Calculated properties

1. K<sub>3</sub>AgCo<sub>2</sub>Br<sub>8</sub> in P-3m1, no. 164: r2SCAN+U+rVV10 V/N 32.1 Å³ per atom
2. KNiUS<sub>3</sub> in Cmcm, no. 63: DFT-r2SCAN V/N 23.1 Å³ per atom
3. BaCaMg<sub>2</sub>In<sub>2</sub> in P-3m1, no. 164: DFT-r2SCAN V/N 31.3 Å³ per atom
4. Tl<sub>3</sub>TeS<sub>3</sub> in C2/m, no. 12: r2SCAN+rVV10 V/N 29.6 Å³ per atom
5. TlLa<sub>5</sub>S<sub>8</sub> in I-4, no. 82: DFT-r2SCAN V/N 24.7 Å³ per atom
6. Sr<sub>5</sub>Ge<sub>2</sub>P<sub>6</sub> in Pbam, no. 55: r2SCAN+rVV10 V/N 25.3 Å³ per atom
7. CaIn2Bi2 in Cmcm: r2SCAN+rVV10 V/N 28.9 Å³ per atom
8. Zr<sub>6</sub>Pt<sub>2</sub>C in P2<sub>1</sub>/c, no. 14: DFT-r2SCAN V/N 20.0 Å³ per atom
9. Sc<sub>2</sub>V<sub>4</sub>Cu<sub>3</sub>C<sub>3</sub> in C2/c, no. 15: DFT-r2SCAN V/N 12.3 Å³ per atom
10. Ni<sub>2</sub>InAl in P6<sub>3</sub>/mmc, no. 194: DFT-r2SCAN V/N 14.1 Å³ per atom
11. BaCa<sub>2</sub>Au<sub>4</sub> in Immm, no. 71: DFT-r2SCAN V/N 26.6 Å³ per atom
12. CaPbCdCl<sub>6</sub> in P-31c, no. 163: r2SCAN+rVV10 V/N 27.8 Å³ per atom
13. MnPd<sub>4</sub>Pt<sub>2</sub> in P1, no. 1: DFT-r2SCAN V/N 15.0 Å³ per atom
14. C4H8BF4LiO in P21/c: r2SCAN+rVV10 V/N 8.9 Å³ per atom; vs experimental value: volume 9.82 Å³/atom (110 K, diffraction)
15. Au<sub>2</sub>BiP<sub>2</sub> in Cmcm, no. 63: DFT-r2SCAN V/N 21.1 Å³ per atom
16. HfV<sub>8</sub>W<sub>3</sub> in P3m1, no. 156: DFT-r2SCAN V/N 14.5 Å³ per atom
17. IrZn<sub>6</sub> in Fm-3m, no. 225: DFT-r2SCAN V/N 14.9 Å³ per atom
18. La<sub>6</sub>ScGe<sub>2</sub>S<sub>14</sub> in P3, no. 143: DFT-r2SCAN V/N 24.0 Å³ per atom
19. Co<sub>5</sub>Rh in Amm2, no. 38: DFT-r2SCAN V/N 11.3 Å³ per atom
20. La<sub>3</sub>Pd<sub>2</sub>Ag<sub>3</sub> in Cmcm, no. 63: DFT-r2SCAN V/N 24.4 Å³ per atom
21. Rb<sub>2</sub>CuHgF<sub>6</sub> in I4/mmm, no. 139: r2SCAN+U V/N 16.3 Å³ per atom
22. BiSbAs<sub>2</sub> in Pm, no. 6: r2SCAN+rVV10 V/N 27.1 Å³ per atom
23. Sc2Ta2C3 in C2/m: DFT-r2SCAN V/N 13.5 Å³ per atom
24. pyrite-type osmium ditelluride: DFT-r2SCAN V/N 22.3 Å³ per atom; vs experimental value: volume 21.81 Å³/atom (diffraction)